DFT results

TeSe5 [No. 5] by PBEsol → theoretical bandgap energy 0.24 eV
TiVPtSe6 [No. 8], nanosheet, 1 layer thick by HSE06+D3(BJ) (remark: doubtful: the run may have ended in a false, metastable or unconverged electronic or spin state) → theoretical bandgap energy 0.00 eV
(0 1 0)-oriented SrLaAgSe3 surface [No. 11], 8.5 Å thick by HISS+SOC → theoretical bandgap energy 2.74 eV
Ba6As4BiSb [P31m] by r²SCANh → theoretical bandgap energy 0.83 eV
MoFe4 [No. 87] by PBEsol+SOC → theoretical bandgap energy 0.00 eV
BiSb3Te6 [No. 6], nanosheet, 1 layer thick by rev-vdW-DF2 → theoretical bandgap energy 0.76 eV; vs experimental value: bulk BiSb3Te6 (alloy, R-3m): band gap 0.17 eV (FTIR absorption edge)
MgGePAs [No. 24] by HSE06 → theoretical bandgap energy 1.99 eV
(1 0 0)-oriented AgZn2GaO4 surface [No. 121], 4.8 Å thick by HSE06 → theoretical bandgap energy 2.25 eV
(1 1 1)-oriented Li2PtH6 surface [No. 225], 11.4 Å thick by HSE06 → theoretical bandgap energy 4.25 eV
Zr4FeCu3 [P4/mmm] by HSE03 → theoretical bandgap energy 0.00 eV
EuMoO4 [No. 88] by HSE06 → theoretical bandgap energy 0.70 eV
(1 1 0)-oriented Cs2NaScH6 surface [No. 225], 6.3 Å thick by LDA+SOC → theoretical bandgap energy 2.75 eV
In3Al2P3As2 [Imm2] by sX-LDA → theoretical bandgap energy 1.19 eV
(11-20)-oriented RbGaSbH surface [No. 156], 4.4 Å thick by PBEsol → theoretical bandgap energy 1.34 eV
(1 0 0)-oriented AuCu5 surface [No. 65], 7.3 Å thick by rMS-RPBEl → theoretical bandgap energy 0.00 eV
(1 0 0)-oriented SrGaAlSe4 surface [No. 125], 11.5 Å thick by HISS → theoretical bandgap energy 3.48 eV